DFT results

When K2PuI4Br2 (C2/m) is calculated with r2SCAN+rVV10, the hole mass (along b) is 0.61 m_e, the hole mass (at 3° from c) is 1.4 m_e and the hole mass (at 3° from the normal to the bc plane) is 11 m_e. We ran r2SCAN+rVV10 on K₃Ag₂CeBr₉ (P3̄m1) and found that its hole mass (in the ab plane) is 2.5 m_e and its hole mass (along c) is 4.7 m_e. We ran r2SCAN on GeS (Fddd) and found that its hole mass (along c) is 0.15 m_e, its hole mass (along a) is 0.91 m_e and its hole mass (along b) is 0.98 m_e. In the lab, GeS (orthorhombic layered, Pnma) shows a hole mass of 2.44 m_e (along c, 77 K, ARPES) and a hole mass of 1.59 m_e (along b, 77 K, ARPES). When ZnSe (R3m) is calculated with r2SCAN, the hole mass (in the ab plane) is 0.83 m_e and the hole mass (along c) is 1.4 m_e. Measurements on ZnSe (zincblende, F-43m) find a hole mass of 0.6 m_e and a hole mass of 0.6 m_e (300 K). We ran r2SCAN on Na3Sc2SbSe6 (C2/m) and found that its hole mass (along a) is 0.65 m_e, its hole mass (along b) is 0.92 m_e and its hole mass (normal to the ab plane) is 5.5 m_e. We ran r2SCAN+U+rVV10 on Li₂PbMnBr₆ (R3) and found that its hole mass (in the ab plane) is 1.6 m_e and its hole mass (along c) is 4.3 m_e. We ran r2SCAN on RaAc₂PtO₅ (P4/mbm) and found that its hole mass (in the ab plane) is 5.0 m_e and its hole mass (along c) is 1.4 m_e. When La₄CmN₅ (I4) is calculated with r2SCAN, the hole mass (in the ab plane) is 0.51 m_e and the hole mass (along c) is 2.2 m_e.